First-principles data

Q: What does HSE06 give for monoclinic CaGaSiAs3 (space group Cc, monoclinic)?
A: The theoretical E_g^dir is 2.00 eV.

Task: estimate the HSE06 result for NH4Zn4RhZr3F24 (space group P1).
Answer: theoretical E_g^dir 4.37 eV and theoretical E_g (with SOC) 4.24 eV

Task: estimate the HSE06 result for orthorhombic CaPd3O6 (space group Cmmm, orthorhombic).
Answer: theoretical E_g^dir 1.24 eV

Task: estimate the r²SCAN result for orthorhombic Mg2PdO4 (space group Cmmm, orthorhombic).
Answer: theoretical E_g^dir 1.98 eV

Task: estimate the HSE06 result for Ga3Al5O12 (space group Cm).
Answer: theoretical E_g^dir 5.52 eV, theoretical E_g (with SOC) 5.41 eV, mass density 4.58 g/cm^3 and E_hull (compound itself excluded from the hull) 8 meV/atom

Q: What does HSE06 give for AlF3 (space group P6322)?
A: The theoretical E_g^dir is 10.55 eV.
Experimentally, AlF3 (R-3c) has a band gap of 11.0 eV (approximate value).

Q: What does HSE06 give for monoclinic Sr2MnWO6 (space group P21/c, monoclinic)?
A: The theoretical E_g^dir is 2.92 eV.

Task: estimate the HSE06 result for rhombohedral Gd3BiMnTi3O14 (space group R-3m, rhombohedral).
Answer: theoretical E_g^dir 3.19 eV and theoretical E_g (with SOC) 3.11 eV

Q: What does HSE06 give for tetragonal CuGa3P2Se2 (space group P-4m2, tetragonal)?
A: The theoretical E_g^dir is 1.57 eV.

Task: estimate the HSE06 result for NiAs-type MgTe (space group P63/mmc).
Answer: theoretical E_g^dir 2.72 eV
Measurements on MgTe (F-43m) find a band gap of 3.6 eV.

Task: estimate the HSE06 result for ZnH2 (space group P42/mnm).
Answer: theoretical E_g^dir 3.21 eV

Task: estimate the HSE06 result for trigonal Bi6GeTe9I2 (space group P-3m1, trigonal).
Answer: theoretical E_g^dir 0.98 eV